{"formula": "hexagonal Li-Ag compound LiAg3", "sg": "P63/mmc", "xc": "PBEsol", "density of states within about 0.4 eV of the Fermi level [states/eV per atom]": 0.299}
{"formula": "Na2Be2O3", "sg": "P21/c", "case": "(001) surface, 7.4 Å film", "xc": "r2SCAN", "electron affinity [eV]": 1.26}
{"formula": "monoclinic hafnium tin selenide (HfSn2Se6)", "sg": "C2/m", "xc": "HSE06@PBE", "computed smallest direct gap [eV]": 1.139}
{"formula": "rhombohedral Cl2LaN2Nb", "sg": "R3m", "case": "two-dimensional crystal, layer count 2", "xc": "LDA", "computed smallest direct gap [eV]": 1.488}
{"formula": "orthorhombic zirconium(IV) sulfide (ZrS2)", "sg": "Pnma", "observed": "ZrS2 (P-3m1): formation enthalpy -138 kcal/mol, or -1.99 eV/atom (298 K)", "xc": "r2SCAN", "energy of formation [eV/atom]": -1.67}
{"formula": "zinc-blende AlAs", "sg": "F-43m", "case": "(110) surface, 8.0 Å film", "observed": "AlAs (F-43m): electron affinity 3.5 eV (approximate value)", "xc": "LDA", "electron affinity [eV]": 4.49}
{"formula": "AgTlTe", "sg": "Pnma", "case": "(010) surface, 9.7 Å film", "xc": "LDA", "electron affinity [eV]": 3.87}
{"formula": "NbWS2Te2", "sg": "Cm", "xc": "r2SCAN+rVV10", "remark": "doubtful: it includes the strain energy of another functional's geometry", "energy of formation [eV/atom]": -0.67}
{"formula": "monoclinic hafnium(IV) selenide (HfSe2)", "sg": "P21/c", "case": "(001) surface plane, 6.6 Å thick layer", "observed": "bulk HfSe2 (1T, P-3m1): smallest direct gap 2.02 eV (reflectivity)", "xc": "PBEsol", "computed smallest direct gap [eV]": 1.429}
{"formula": "Hf5CN4", "sg": "R-3m", "xc": "PET-OMAD-S (machine-learned potential)", "elastic constant C44 [GPa]": 198.1, "Poisson's ratio (Hill average)": 0.239}
{"formula": "trigonal NbSeTe", "sg": "P3m1", "xc": "optB88-vdW", "density of states within about 0.4 eV of the Fermi level [states/eV per atom]": 0.758}
{"formula": "tetragonal lanthanum palladium antimonide (LaPd2Sb2)", "sg": "P4/nmm", "case": "(100) surface plane, 4.6 Å thick layer", "xc": "AM05", "work function [eV]": 4.09}